Simulation summary

β-InSe (space group P63/mmc) / rev-vdW-DF2 / volume: 30 Å³ per atom
U-Sn compound USn (space group #221) / OFR2 / volume: 26 Å³ per atom
TaMoN (tantalum molybdenum nitride) (space group #129), -2% [001] uniaxial strain / GGA-PBEsol / volume: 12 Å³ per atom [measured: unstrained TaMoN (P4/nmm): volume = 12.34 Å³/atom (diffraction)]
HfTiS₂Se₂ (space group #164) / r²SCAN+D3(BJ) / volume: 22 Å³ per atom
C₃H₅N₉ (space group #2), biaxially strained by +3% in the (001) plane / HSE06+D3 / volume: 10 Å³ per atom [measured: unstrained C3H5N9 (P-1): volume = 9.92 Å³/atom (150 K, diffraction)]
Ta3Ni (space group Pm-3n) / MS-B86bl / volume: 16 Å³ per atom
CuGaBr₄ (copper gallium bromide) (space group #82) / GGA-PBEsol / volume: 29 Å³ per atom
B19 TiPd (space group #51), -0.5% [001] uniaxial strain / MACE-MPA-0 (machine-learned potential) / volume: 16 Å³ per atom [measured: unstrained TiPd (Pm-3m): volume = 16.08 Å³/atom (diffraction)]
tetragonal spinel ZnV₂O₄, biaxially strained by +1% in the (001) plane / GGA-PBEsol / volume: 10 Å³ per atom [measured: unstrained ZnV2O4 (Fd-3m): volume = 10.62 Å³/atom (diffraction)]
GeSnC (space group #109) / GGA-PBEsol (remark: doubtful: it relaxed to a cell whose proportions differ from the given one's by over 8%) / volume: 18 Å³ per atom
MnAsS₄ (space group #12), parallel spins / rev-vdW-DF2 / volume: 19 Å³ per atom
VPt2Se3Te3 (space group Cm) / rev-vdW-DF2 / volume: 23 Å³ per atom
HfTiMo₂O₁₀ (hafnium titanium molybdenum oxide) (space group #2), +0.8% [001] uniaxial strain / r²SCAN+rVV10 / volume: 14 Å³ per atom
Zr₂BiSb₃ (zirconium bismuth antimonide) (space group #42) / GGA-PBEsol / volume: 24 Å³ per atom
Co-Pd-Pt-Ni compound Co₂PdPtNi₅ (space group #2), 100% unlike-species pairs, P-1 ordering / PET-OMat-S (machine-learned potential) / volume: 12 Å³ per atom
Ru2Ni (space group Cmcm) / MACE-MPA-0 (machine-learned potential) / volume: 13 Å³ per atom